Calculated properties

DFT-r2SCAN predicts that a random alloy of ZnO₁₋ₓSeₓ (x = 0.036) (space group P6₃mc, no. 186) has a mean atomic volume of 12.1 Å³/atom.
DFT-r2SCAN predicts that 6H-perovskite Ba₃BiRu₂O₉ has a mean atomic volume of 15.1 Å³/atom. As measured, it has a volume of 15.02 Å³/atom (293 K, diffraction).
r2SCAN+rVV10 gives NaAg₂CeCl₈ (space group P2/m, no. 10) a mean atomic volume of 25.8 Å³/atom.
DFT-r2SCAN gives a random alloy of Ti0.5Hf0.5 (space group P63/mmc) a mean atomic volume of 19.9 Å³/atom.
r2SCAN+rVV10 gives Tl₂Sn(BO₃)₂ (space group R-3m, no. 166) a mean atomic volume of 13.8 Å³/atom.
DFT-r2SCAN predicts that a random alloy of Pt₁₋ₓRhₓ (x = 0.5) (space group Fm-3m, no. 225) has a mean atomic volume of 14.5 Å³/atom.
DFT-r2SCAN gives Ruddlesden-Popper distrontium titanate a mean atomic volume of 13.6 Å³/atom. Experiment gives it a volume of 13.58 Å³/atom (diffraction).
DFT-r2SCAN predicts that a random alloy of ZrₓRu₁₋ₓO₂ (x = 0.875) (space group P2₁/c, no. 14) has a mean atomic volume of 11.7 Å³/atom.
DFT-r2SCAN predicts that a random alloy of SrₓCr₁₋ₓO (x = 0.938) (space group Fm-3m, no. 225) has a mean atomic volume of 16.8 Å³/atom.
DFT-r2SCAN gives ordered ZnTe₀.₂Se₀.₈ (space group R3m, no. 160) a mean atomic volume of 23.9 Å³/atom.
DFT-r2SCAN predicts that HfZr₅C₆ (space group C2/m, no. 12) has a mean atomic volume of 13.0 Å³/atom.
r2SCAN+rVV10 predicts that V₅Te₈ (space group C2/m, no. 12) has a mean atomic volume of 24.8 Å³/atom.
DFT-r2SCAN gives MgV6O15 (space group Cm) a mean atomic volume of 12.1 Å³/atom.
DFT-r2SCAN gives a random alloy of Sc2GeSiO7 (space group C2/m) a mean atomic volume of 12.0 Å³/atom.
DFT-r2SCAN gives a random alloy of ScVₓP₁₋ₓO₄ (x = 0.75) (space group I4₁/amd, no. 141) a mean atomic volume of 11.4 Å³/atom.
r2SCAN+rVV10 predicts that SbOF3 (space group Immm) has a mean atomic volume of 12.4 Å³/atom.
DFT-r2SCAN gives Zr₆O₂N (space group Pnnm, no. 58) a mean atomic volume of 16.0 Å³/atom.
DFT-r2SCAN gives TiV₃O₈ (space group Cm, no. 8) a mean atomic volume of 11.4 Å³/atom.
DFT-r2SCAN gives a random alloy of CuAl(S₁₋ₓSeₓ)₂ (x = 0.375) (space group I-42d, no. 122) a mean atomic volume of 19.5 Å³/atom.
r2SCAN+U predicts that a random alloy of CaV0.5Mn0.5O3 (space group Pnma) has a mean atomic volume of 10.8 Å³/atom.
r2SCAN+U predicts that SrNiF₆ (space group R-3m, no. 166) has a mean atomic volume of 12.1 Å³/atom. In the lab, SrNiF6 (R-3m) shows a volume of 12.02 Å³/atom (diffraction).
r2SCAN+rVV10 gives a random alloy of CdₓMg₁₋ₓSe (x = 0.75) (space group P6₃mc, no. 186) a mean atomic volume of 27.8 Å³/atom.
DFT-r2SCAN predicts that strontium pyrotantalate (space group Cmc2₁, no. 36) has a mean atomic volume of 14.0 Å³/atom. Measurements on Sr2Ta2O7 (Cmc21) find a volume of 13.84 Å³/atom (diffraction).
DFT-r2SCAN predicts that a random alloy of CaMoₓSe₁₋ₓO₄ (x = 0.5) (space group I4₁/a, no. 88) has a mean atomic volume of 12.7 Å³/atom.
r2SCAN+rVV10 predicts that Sn2SiS4 (space group P21/c) has a mean atomic volume of 24.4 Å³/atom.
r2SCAN+rVV10 predicts that C13H12Cl2N4OPb (space group P-1) has a mean atomic volume of 10.8 Å³/atom.
r2SCAN+rVV10 gives O1-nickel(IV) oxide a mean atomic volume of 9.6 Å³/atom.
r2SCAN+rVV10 predicts that 2H-tungsten(IV) selenide (space group P6₃/mmc, no. 194) has a mean atomic volume of 20.7 Å³/atom. In experiments on WSe2 (P63/mmc), the volume is 20.26 Å³/atom (diffraction).
r2SCAN+rVV10 gives PuSBr (space group Pmmn) a mean atomic volume of 30.1 Å³/atom.
DFT-r2SCAN predicts that a random alloy of Cu3AsS0.417Se3.583 (space group I-42m) has a mean atomic volume of 21.1 Å³/atom.
DFT-r2SCAN predicts that a random alloy of Ti₅Si₂.₂₅Ga₀.₇₅ (space group P6₃/mcm, no. 193) has a mean atomic volume of 15.6 Å³/atom.
r2SCAN+rVV10 gives SnGe₂As₃ (space group C2/m, no. 12) a mean atomic volume of 25.1 Å³/atom.